Calculated properties

monoclinic CsC3N3Se3 (space group No. 15); r²SCAN+rVV10 shifted to the HSE06 gap; theoretical absorption onset energy minus bandgap: 0.05 eV; E_onset (direct absorption, α = 10/μm): 2.55 eV; α_dir(589 nm): 0.00 per μm; ideal solar cell efficiency for a 0.5 μm thick absorber with direct absorption only: 14.5 %
monoclinic SnV3O8 (space group No. 8); r²SCAN+U; net spin moment with SOC: 3.00 μB per formula unit
cubic ordered ZnSe0.25S0.75 (space group No. 215); r2SCAN meta-GGA; asymmetry parameter η of the S EFG tensor: 0.00; S quadrupolar coupling magnitude: 2.51 MHz; frequency of the uppermost S NQR line: 1.26 MHz
monoclinic Ni3Cu4Au2 (space group No. 12); r2SCAN meta-GGA; partial DOS of Ni 3d states at EF per eV and Ni atom: 1.05; partial DOS of Cu 3d states at EF per eV and Cu atom: 0.12; partial DOS of Au 5d states at EF per eV and Au atom: 0.11
hexagonal Nb2Co3Ge (space group No. 194); r2SCAN meta-GGA; interband ε2 at 3 eV: 19; interband ε2 at 5 eV: 9.8
SrPt2Au4 (space group I4/mmm); r2SCAN meta-GGA; average Bader volume of Sr: 16.4 Å3; average Bader volume of Pt: 18.7 Å3; average Bader volume of Au: 20.0 Å3
CdAsSe2Cl (space group C2/m); r²SCAN+rVV10; dNN(As–Se): 2.42 Å; dNN(Cd–Cl): 2.61 Å; dNN(Cd–Se): 2.72 Å
Mg14MnAl (space group Amm2); r2SCAN meta-GGA; volume per atom: 21 Å3/atom
C7H9N3O2 (space group P-1); r²SCAN+rVV10; volume per atom: 9 Å3/atom [experiment: volume = 9.45 Å³/atom (100 K, diffraction)]
orthorhombic RbCaVF6 (space group No. 74); r²SCAN+U; magnetization: 0.17 T
VW4Al (space group C2/m); r2SCAN meta-GGA; interband ε2 at 0.5 eV: 58; interband ε2 at 0.75 eV: 40; interband ε2 at 1 eV: 37; interband ε2 at 1.25 eV: 30; interband ε2 at 1.5 eV: 27; interband ε2 at 2 eV: 28
trigonal SrCaAg2P2 (space group No. 164); r2SCAN meta-GGA; Ca quadrupolar coupling magnitude: 0.127 MHz; frequency of the uppermost Ca NQR line: 0.027 MHz; main component Vzz of the EFG tensor at Ag: 21.3 ×10²¹ V/m²; asymmetry parameter η of the Ag EFG tensor: 0.00; main component Vzz of the EFG tensor at P: -3.44 ×10²¹ V/m²; asymmetry parameter η of the P EFG tensor: 0.00
triclinic C5H8NO8PSr2 (space group No. 2); HSE06 hybrid DFT; theoretical bandgap energy: 5.9 eV
tetragonal V2MoAl (space group No. 123); r2SCAN meta-GGA; hyperbolic spectral bandwidth Δ(ħω): 0.00 eV; mean imaginary part of the interband dielectric function from 800 to 2500 nm: 43
FrK2Au3Sb2 (space group R-3m); r²SCAN+rVV10; number of electrons in occupied 5p states per Sb atom: 4.2; occupied Sb 5p band centre relative to the VBM: -1.77 eV
monoclinic Ca2PaNpO8 (space group No. 10); r2SCAN meta-GGA; electron effective mass: 4.20 mₑ
orthorhombic stannous sulfate (SnSO4) (space group No. 62); r²SCAN+rVV10 shifted to the HSE06 gap; refractive index n (λ → ∞): 1.86; clamped-ion dielectric permittivity ε(∞): 3.46; n(589 nm): 1.89; double refraction at long wavelengths: 0.033; Δn at 589 nm: 0.038; Abbe number: 35
monoclinic SrHgBe2F8 (space group No. 12); r²SCAN+SOC; spin-orbit-induced spin splitting in the valence band: 0.00 meV; valence-band spin-splitting coefficient α: 0.00 eV Å; spin-orbit-induced spin splitting in the conduction band: 0.00 meV; conduction band spin splitting parameter αc: 0.00 eV Å
hexagonal Nb2RhGa3 (space group No. 194); r2SCAN meta-GGA; product of resistivity and electron mean free path along the least favourable axis: 23.0 ×10⁻¹⁶ Ω m²
orthorhombic Rb2ZrSiO5 (space group No. 62); r²SCAN shifted to the HSE06 gap; refractive index for 589 nm light polarised parallel to the a-axis: 1.83; real part of the refractive index for E ∥ b at 589 nm: 1.85; RI at 589 nm (along c): 1.83
rhombohedral KPt2Se3 (space group No. 166); r²SCAN+rVV10; number of electrons in occupied 3p states per K atom: 6.0; occupied K 3p band centre relative to the VBM: -13.85 eV; number of electrons in occupied 5d states per Pt atom: 8.7; occupied Pt 5d band centre relative to the VBM: -2.71 eV; number of electrons in occupied 4p states per Se atom: 4.5; occupied Se 4p band centre relative to the VBM: -3.16 eV
monoclinic La2PdGa2 (space group No. 12); r2SCAN meta-GGA; elastic modulus c44: 42.6 GPa; elastic modulus c55: 17.4 GPa; elastic modulus c66: 51.3 GPa; elastic modulus c15: 9.5 GPa; elastic modulus c25: 5.7 GPa; elastic modulus c35: -16.2 GPa
monoclinic Na2CaZrO4 (space group No. 10); r2SCAN meta-GGA; Zr quadrupolar coupling magnitude: 49.1 MHz; frequency of the uppermost Zr NQR line: 13.3 MHz
NiPd3Cu4 (space group Immm); r2SCAN meta-GGA; mean atomic spin moment of nickel including its induced spin density: 0.83 μB